Computed values

Crystal  Space group  System  measured  Functional  Remark  Computed minimum direct band gap [eV]
PbZnSeTe  R3m, #160  2D form, 4 monolayers  -  HSE06  -  1.042
InGaZnO4  R3m, #160  (11-20) slab, t_film = 5.0 Å  bulk InGaZnO4 (R-3m): band gap 3.5 eV (single crystal)  HSE06@PBE  -  2.690
BiSbO4  Cmmm, #65  -  -  PBE  -  1.828
CuPt-ordered Ga0.5Al0.5As  -  -  -  LDA  -  0.863
orthorhombic LiInSe2  -  (010) slab, t_film = 12.6 Å  bulk LiInSe2 (Pna21): band gap 2.83 eV (300 K, UV-vis-NIR transmission)  r2SCAN  -  2.308
1T-SnS2  -  -  smallest direct gap 2.88 eV (CdI2 type (C6), direct transition, optical absorption)  PBE0@PBE  -  3.283
Ga3PAsSb  Imm2, #44  -  -  HSE06  -  1.131
Sn3Te2  P2_1/m, #11  (010) slab, t_film = 6.0 Å  -  PBEsol  -  0.329
α-GeS  -  2D form, 2 monolayers  bulk GeS (Pnma): smallest direct gap 1.7 eV (single crystal, 20 K, photoreflectance)  HSE06@PBE  -  2.113
AlSe  C2/m, #12  -  -  HSE06@PBE  -  2.812
α-PbO2-type SnO2  Pbcn, #60  (100) slab, t_film = 4.8 Å  SnO2 (Pbcn): band gap 3.79 eV (film, (100) face, optical transmittance)  HSE06  -  2.647
4H-ZnS  P6_3mc, #186  (10-10) slab, t_film = 16.7 Å  bulk ZnS (4H, P63mc): band gap 3.85 eV  HSEsol  -  2.856
BaAg2SnS4  I222, #23  (010) slab, t_film = 7.1 Å  -  LDA  -  1.603
In3Al3P3Sb2As  P31m, #157  -  -  B3LYP  -  0.841
ordered Sn0.5Ge0.5Bi2Te4  C2/m, #12  2D form, 1 ML  -  rev-vdW-DF2  -  0.997
HfZrTiS6  R3  sheet, 1 layer  -  PBE+D3(BJ)  -  1.099
BaSnF4  P4/nmm, #129  2D form, 1 ML  -  rev-vdW-DF2  -  4.489
TaVO5  P2_1/m, #11  (010) slab, t_film = 9.3 Å  -  HSE06  -  2.642
Ga2BAs3  Imm2, #44  (100) slab, t_film = 5.7 Å  -  PBE  -  0.488
phenacite-type Ge3N4  -  (0001) slab, t_film = 7.7 Å  -  GLLB-SC  -  2.209
cubic GaSb  -  (110) slab, t_film = 13.0 Å  bulk GaSb (F-43m): band gap 0.8 eV (80 K, optical absorption edge)  rSCAN  -  0.931
MgCdS2  R3m  -  -  LDA  -  1.572
LiAlO2  P4_12_12, #92  (001) slab, t_film = 6.3 Å  -  HSE06@PBE  -  5.466
ordered Mg0.5Cd0.5Se  R3m, #160  (11-20) slab, t_film = 6.4 Å  -  PBEsol  -  1.979
Si2CGe  P3m1  (11-20) surface, 3.5 Å film  -  PBE  doubtful: the gap is so narrow that the bands may be crossed or inverted  0.062
ordered In0.8Ga0.2P  R3m, #160  -  In0.8Ga0.2P (alloy, F-43m): band gap 1.54 eV (single crystal, 300 K, direct, absorption)  PBE  -  0.372
YNbO4  P2_1, #4  (100) slab, t_film = 10.2 Å  bulk YNbO4 (monoclinic fergusonite, C2/c): band gap 4.56 eV (powder, 300 K, diffuse reflectance)  r2SCAN  -  3.302
ordered In0.5Al0.5N  Pmc2_1, #26  -  In0.5Al0.5N (alloy, wurtzite, P63mc): optical gap 2.56 eV (film, sputtered on sapphire, degenerate n-type 10^20-10^21 cm-3, Burstein-Moss shifted)  PBE  -  1.253
Mg3SSe2  P3m1, #156  (11-20) slab, t_film = 8.3 Å  -  PBEsol  -  2.892
LaAgO2  R-3m  (11-20) surface, 5.7 Å film  -  HSE06@PBE  -  3.611
skippenite (Bi2Se2Te)  R-3m  sheet, 3 layers  bulk Bi2Se2Te (alloy, R-3m): band gap 0.25 eV (ARPES at 10-80 K)  LDA (VWN)  -  0.551
α-quartz SiO2  P3_121, #152  (0001) slab, t_film = 9.1 Å  bulk SiO2 (P42/mnm): optical gap 8.75 eV (single crystal, 290 K, optical absorption threshold)  LDA  -  3.743